Calculated properties

## thortveitite (Sc2Si2O7) (C2/m), -1.5% biaxial strain in the (100) plane
mBEEF results
mean atomic volume: 11 Å³/atom
expt.: unstrained Sc2Si2O7 (C2/m): volume = 11.47 Å³/atom (diffraction)

## AgLiAl2Se4 (I-4)
WC results
formation energy per atom: -0.8 eV/atom

## TaV2N3 (R32)
optB88-vdW results
formation energy per atom: -1.3 eV/atom

## TlCu₃O₂ (P3̄m1)
MACE-MPA-0 (machine-learned potential) results
single-crystal elastic constant C44: 7.98 GPa
Poisson's ratio (Hill): 0.346
longitudinal sound speed in the polycrystalline material: 2.293 km s⁻¹
polycrystalline shear wave velocity: 1.112 km s⁻¹
ΘD (elastic): 143.0 K

## Zn₂PdNi (P4/mmm)
GGA-PBEsol results
single-crystal elastic constant C44: 102.9 GPa
Poisson's ratio (Hill): 0.317
longitudinal sound speed in the polycrystalline material: 5.200 km s⁻¹
polycrystalline shear wave velocity: 2.692 km s⁻¹
ΘD (elastic): 384.9 K

## LaZnSi (P6₃/mmc)
PET-OMat-S (machine-learned potential) results
lowest zone-centre optic mode frequency (negative when imaginary): 87.19 cm-1

## SrCu₂Zn (R3̄m)
GGA-PBEsol results
B0: 57 GPa

## CuV₂O₆ (P1̄)
HSEsol results
calculated energy gap: 3.4 eV

## InSnSb (P3m1), on the lattice of AuSnSb
SevenNet-l3i5 (machine-learned potential) results
lowest zone-centre optic mode frequency (negative when imaginary): 91.94 cm-1

## 3R-Lu₂CCl₂
LDA results
lowest zone-centre optic mode frequency (negative when imaginary): 95.45 cm-1

## RuRhGa₂ (P4/mmm)
vdW-DF3-opt1 results
mean atomic volume: 13 Å³/atom

## Hf₄CN₃ (Amm2)
SevenNet-l3i5 (machine-learned potential) results
B0: 240 GPa

## LaYPtRh (Amm2)
PET-MAD-S 1.6 (machine-learned potential) results
formation energy per atom: -1.1 eV/atom

## Mo₃Cu (P2/m)
HSE06 results
mean atomic volume: 15 Å³/atom

## Cd3HgS2Se2 (R3m)
r2SCAN+D3(BJ)-ATM results
mean atomic volume: 27 Å³/atom

## HgHf₂Ti (P4/mmm), in the unit cell of MgHf₂Ti
r2SCAN+SOC results
average vF: 2.194 10⁵ m/s

## ordered Zr₁.₅Ti₀.₅BiAs (P3m1), in the unit cell of Zr₃TiBi₂P₂
PET-OMat-S (machine-learned potential) results
remark: without LO-TO splitting
highest phonon wavenumber at q = 0 (without LO–TO splitting): 293 cm-1

## V₃GaO₈ (Cm), uniaxial [010] strain of -3.6%
SevenNet-l3i5 (machine-learned potential) results
E(ε) − E(0): 18.05 meV atom⁻¹
longitudinal stress in uniaxial tension (+) or compression (−): -4.380 GPa

## RbBaSrO₆Br (R3m)
MACE-MPA-0 (machine-learned potential) results
mean atomic volume: 18 Å³/atom

## KO₂Cl (Cmcm)
r²SCAN results
mean atomic volume: 18 Å³/atom
expt.: volume = 18.07 Å³/atom (293 K, diffraction)

## Pt3Pd (I4/mmm), +1.5% biaxial strain in the (001) plane
AM05 results
mean atomic volume: 15 Å³/atom

## Al₃BP₃As (Pmm2), biaxially strained by -0.5% in the (001) plane
r²SCAN results
maximum first-shell B–neighbour separation r_max: 2.143 Å
(001) out-of-plane strain: 0.392 %

## Zn₅CdS₂Se₄ (P1)
Stillinger-Weber (force field) results
B0: 73 GPa

## Sn₂TeS₂ (C2/m)
rVV10 results
mean atomic volume: 27 Å³/atom